When Ga<sub>2</sub>Ge<sub>2</sub>O<sub>7</sub> [P2<sub>1</sub>/c, monoclinic] is calculated with r2SCAN+rVV10, the net magnetization is 0.00 Bohr magnetons per atom.
We ran r2SCANh on Ba<sub>2</sub>CdTeO<sub>6</sub> [R-3, rhombohedral] (remark: without LO-TO splitting) and found that its highest optical phonon frequency at Γ is 751 cm-1. When Ba2CdTeO6 (Fm-3m) is measured, the highest zone-centre phonon is 745 cm⁻¹ (powder, Raman).
When La<sub>4</sub>Zn<sub>2</sub>O [Fd-3m, cubic] is calculated with r2SCAN meta-GGA, the heat of formation is -1.05 eV per atom.
We ran DFT (PBEsol) on a (001) slab of Ba<sub>2</sub>Sr<sub>3</sub>Pd [Cmcm, orthorhombic] and found that its vacuum work function is 2.37 eV.